Simulation summary

1. ordered Si₀.₅Sn₀.₅ (P3̄m1, trigonal): GFN1-xTB (tight binding) volume 26.3 Å³/atom
2. ordered SnGe₀.₅Si₁.₅N₄ (Pm, monoclinic), uniaxial [001] strain of -3.6%, laterally clamped: SevenNet-0 (machine-learned potential) energy relative to the unstrained cell 12.51 meV/atom, uniaxial stress, positive in tension -8.275 GPa
3. Lu₂O₃ (lutetium sesquioxide) (P3̄m1, trigonal): revPBE (remark: without LO-TO splitting) top optical phonon 503 cm-1; vs experiment: Lu2O3 (Ia-3): highest zone-centre phonon = 612 cm⁻¹ (Raman)
4. antifluorite Rb2Se (Fm-3m), at 1 GPa: PBE computed smallest direct gap 2.317 eV
5. ordered Pb₂SnS₂Te₀.₅Se₀.₅ (Amm2, orthorhombic), ε_biax = +1% in the (001) plane, all other strains zero: SevenNet-0 (machine-learned potential) energy relative to the unstrained cell 1.794 meV/atom, mean in-plane stress, positive in tension 0.950 GPa
6. MoW₂VSi₈ (P2/m, monoclinic), (010) biaxial strain, ε = +2%: r2SCAN density of states within about 0.4 eV of the Fermi level 0.245 states/eV per atom, energy relative to the unstrained cell 17.79 meV/atom, mean in-plane stress, positive in tension 10.29 GPa
7. Ag6GaSb (Pmm2): rSCAN (remark: doubtful: it includes the strain energy of another functional's geometry) energy of formation 0.03 eV/atom
8. WS₂ (tungsten(IV) sulfide), 2D sheet, +4.5% uniaxial strain along the shortest lattice vector: PBE ionization energy 5.61 eV
9. ordered Al₀.₇₅Ga₀.₂₅Bi (P4̄3m, cubic), (001) biaxial strain, ε = -1%: PBE volume 33.6 Å³/atom
10. ordered Ga₀.₂₅Al₀.₇₅N (P3m1, trigonal): PBE0 computed smallest direct gap 5.601 eV; vs experiment: Ga0.25Al0.75N (alloy, wurtzite, P63mc): band gap = 5.25 eV (film, 300 K, deep-UV photoluminescence)
11. PtZrSe₂Te₂, 2D sheet, ε_biax = +1.5% in plane: WC (remark: doubtful) electron affinity 4.58 eV
12. Zr₂Hf₂C₃N (R3m, rhombohedral), uniaxially strained by +3% along [0001]: PBEsol lattice constant a 3.246 Å, lattice constant c 32.89 Å, density 9.785 g/cm³, mean distance to the nearest neighbour 2.292 Å, shortest distance from Zr to its first shell of neighbours 2.280 Å, longest distance from Zr to its first shell of neighbours 2.363 Å
13. cubic germanium(II) telluride: MACE-MPA-0 (machine-learned potential) volume 27.1 Å³/atom; vs experiment: volume = 27.27 Å³/atom (diffraction)
14. CuPt-ordered GaAs₀.₅Sb₀.₅ (R3m, rhombohedral): PBEsol (remark: doubtful) lattice constant c 20.43 Å
15. Nb₂VCN₂ (P6̄m2, hexagonal), lattice fixed to that of TaNb₂CN₂: r2SCAN computed band gap 0.00 eV
16. Sn₂Co₂CuAg₃ (Pm, monoclinic), lattice fixed to that of Ag₃CuPd₂Sn₂: vdW-DF-cx density of states within about 0.2 eV of the Fermi level 0.845 states/eV per atom, spin polarisation near the Fermi level -42.85 %, largest spin moment on one atom 1.036 μB